Computed values

## RbLiSO (space group P3m1), on the lattice of KLiSO
DFT-PBE results
average nearest-neighbor distance: 2.087 angstrom
mean first-shell distance at the Rb site: 2.971 angstrom

## GaAlAsSb (space group P3m1, trigonal)
DFT-PBEsol results
frequency of the lowest Γ-point optical mode (negative values denote imaginary frequencies): 46.12 cm^-1

## Mo3Ag (space group Pm-3n, cubic)
EAM (force field) results
VRH shear modulus G: 113.5 GPa
E_VRH: 295.8 GPa
elastic stiffness constant C11: 440.2 GPa
elastic stiffness constant C12: 154.1 GPa
elastic stiffness constant C44: 97.21 GPa

## hexagonal diamond Si (space group P63/mmc), +2.4% uniaxial strain along [0001]
DFT (r2SCAN) results
directional harmonic mean hole mass ⟨1/mh*⟩⁻¹: 0.262 m₀
strain energy per atom: 7.623 meV atom⁻¹
uniaxial stress σ (positive in tension): 5.003 GPa
experiment: unstrained Si (Fd-3m): hole mass 0.52 m_e (density-of-states, heavy and light bands, split-off band excluded)

## FePtPdNi (space group Pmmm, orthorhombic)
PW91 results
volume per atom: 13.7 Å³/atom

## Y2TaNbO8 (space group P2, monoclinic), at a pressure of 8 GPa
DFT (LDA) results
remark: doubtful: the k-points may have missed a band edge, or a crossing of bands
effective mass of electrons: 2.96 m₀

## GeSi3C3Sn (space group Cm, monoclinic), ε_[100] = +2%, uniaxial
DFT-PBEsol results
longest center-to-vertex distance in the Si coordination polyhedron: 2.014 angstrom
mean strain normal to the load axis: -0.416 %

## cubic K2SnCl6 (space group Fm-3m)
DFT-PBEsol results
remark: doubtful
directional harmonic mean hole mass ⟨1/mh*⟩⁻¹: 1.340 m₀

## SiGeO4 (space group Cmmm, orthorhombic)
r2SCAN+D3(BJ) results
volume per atom: 8.5 Å³/atom

## copper indium ditelluride (CuInTe2) (space group R-3m, rhombohedral)
DFT-PBE results
volume per atom: 25.7 Å³/atom
experiment: CuInTe2 (I-42d): volume 29.33 Å³/atom (diffraction)

## YAl3B2N6 (space group P3m1, trigonal)
DFT-PBEsol results
remark: doubtful: it includes the strain energy of another functional's geometry
ΔEf: -0.98 eV per atom

## InGaNSb (space group Pmc21), +1% uniaxial strain along [001]
DFT (r2SCAN) results
theoretical band gap: 0.00 eV

## rock-salt cadmium(II) selenide
DFT-PBE results
remark: doubtful
N(E) within ~0.2 eV of EF: 0.182 states/eV per atom

## Bi3MnWO9 (space group P21, monoclinic)
PBE+U results
theoretical band gap on the k-point mesh, which may exceed the true gap (0 if below 0.1 eV): 1.31 eV

## Sr2ZrNbO6 (space group P4/m, tetragonal)
DFT-PBEsol results
volume per atom: 13.3 Å³/atom

## Ba3HfTi2O9 (space group Pmm2, orthorhombic)
DFT-PBE results
a-axis length: 4.094 angstrom
lattice parameter b: 12.16 angstrom
c: 4.201 angstrom
ρ: 6.592 g cm⁻³
average nearest-neighbor distance: 2.134 angstrom

## TiW7 (space group P2/m, monoclinic)
SevenNet-0 (machine-learned potential) results
ΔEf: -0.10 eV per atom

## Zn5Se2Te3 (space group R3m, rhombohedral), biaxial ε∥ = -1.2%, (0001) plane
Stillinger-Weber (force field) results
volume per atom: 25.7 Å³/atom

## cubic zirconium(IV) oxide (space group Fm-3m, cubic)
DFT-PBE results
volume per atom: 11.1 Å³/atom
experiment: volume 11.34 Å³/atom (diffraction)

## TaWGe2 (space group R-3m, rhombohedral)
PET-OMAD-S (machine-learned potential) results
frequency of the lowest Γ-point optical mode (negative values denote imaginary frequencies): -58.38 cm^-1

## ferroelectric lithium metatantalate (space group R3c, rhombohedral), -4.5% (0001) biaxial strain, out-of-plane dimension fixed
PET-OMat-S (machine-learned potential) results
strain energy per atom: 42.22 meV atom⁻¹
average in-plane stress (tensile positive): -15.46 GPa

## Li2BiNbO6 (space group R-3, rhombohedral)
DFT (LDA) results
effective mass of electrons: 0.75 m₀

## Sr2TiMnO6 (space group P4/mmm, tetragonal)
DFT-PBEsol results
ΔEf: -2.84 eV per atom

## Ruddlesden-Popper Ba3Zr2S7 (space group I4/mmm, tetragonal), -2.4% (001) biaxial strain, out-of-plane dimension fixed
DFT-PBE results
average nearest-neighbor distance: 2.664 angstrom
minimum distance from Zr to its nearest neighbors: 2.455 angstrom
longest center-to-vertex distance in the Zr coordination polyhedron: 2.589 angstrom